DFT results

| Formula | Space group | System | Theory | Remark | Result | experiment |
|---|---|---|---|---|---|---|
| CaLuAlO4 | Pc | - | r2SCAN | - | V/N 11.1 Å^3/atom | - |
| BaCoSi₂O₆ | C2/c | - | r²SCAN+U | the magnetic order is undecided | magnetic moment per atom 0.00 μB/atom | - |
| NiFe₂F₆ (nickel iron fluoride) | C2/m | - | r²SCAN+U | - | theoretical band gap 2.35 eV | - |
| epsilon-ZrH2 | I4/mmm | compare: elements | PBEsol | - | V_0 (PBEsol) 8.93 Å^3/atom; E_form at the PBEsol level -0.674 eV/atom | volume = 9.13 Å³/atom (diffraction), formation enthalpy = -0.564 eV/atom (298 K) |
| KSb(BO₃)₂ | R-3c | - | r2SCAN | - | rigidity modulus 38 GPa; tensile modulus 95 GPa | - |
| Gd-Au-Tl compound GdAuTl | F-43m | - | r2SCAN | - | enthalpy of formation -0.59 eV/atom | - |
| Li₄AuCl₅ (lithium gold chloride) | P2/c | - | r²SCANh | - | V/N 18.3 Å^3/atom | - |
| mawsonite (Cu₆Fe₂SnS₈) | - | - | r2SCAN | - | theoretical minimum direct energy gap 0.47 eV | - |